With rVV10, we obtain for C5H12Cl2N2Pd (P2_12_12_1) (at 4.5 GPa) a volume per atom of 8.3 A^3/atom. When C5H12Cl2N2Pd (P212121) at ambient pressure is measured, the volume is 10.13 Å³/atom (150 K, diffraction).

Calculations on Sc6S2OSe6 (Imm2) (-3.6% biaxial strain in the (001) plane) with HSE06 yield a volume per atom of 31.2 A^3/atom.

With GFN1-xTB (tight binding), we obtain for In5P2As3 (I-4m2) (+0.8% biaxial strain in the (110) plane) an E(ε) − E(0) of 0.599 meV atom⁻¹ and an avg. in-plane stress (+ = tension) of 0.439 GPa.

With PBEsol+SOC, we obtain for FrMnBi (P4/nmm) (remark: doubtful: the gap is so narrow that the bands may be crossed or inverted) a computed band-gap energy of 0.12 eV.

Calculations on Na2SnBr4 (Cmmm) with PBEsol yield a bulk elastic modulus of 13 GPa.

With WC, we obtain for Ti3Ta5 (P4/mmm) a DOS within ~0.2 eV of EF of 1.925 states/eV per atom.

With HSE06, we obtain for Zn5SeTe4 (I-4m2) a C33 of 70.96 GPa, a C44 of 33.03 GPa, a Poisson's ratio νH in the Hill approximation of 0.285, a vL (polycrystal) of 3.901 km s⁻¹, a transverse sound velocity vt of the polycrystalline aggregate of 2.137 km s⁻¹ and a θD from the mean sound velocity of 234.2 K.

With r2SCAN, we obtain for PdCuAsO (P4/nmm) (+1.5% biaxial strain in the (001) plane, other dimensions held) a DOS within ~0.2 eV of EF of 0.528 states/eV per atom and an avg. in-plane stress (+ = tension) of 3.817 GPa.

Calculations on InTe2 (Cmcm) with MS-B86bl (remark: doubtful: it includes the strain energy of another functional's geometry) yield a formation energy of -0.17 eV atom⁻¹.

With BEEF-vdW, we obtain for Hf2CoSi2 (C2/m) (+3% biaxial strain in the (001) plane, other dimensions held) a computed band-gap energy of 0.00 eV.

With r2SCAN+D3(BJ), we obtain for Ga6Al2Se5S3 (P3m1) (at 3 GPa) a computed minimum direct energy gap of 1.967 eV.

Calculations on Zn2N (P4_2/mnm) with BLYP (remark: without LO-TO splitting) yield an ω_max(Γ) of 368 cm-1.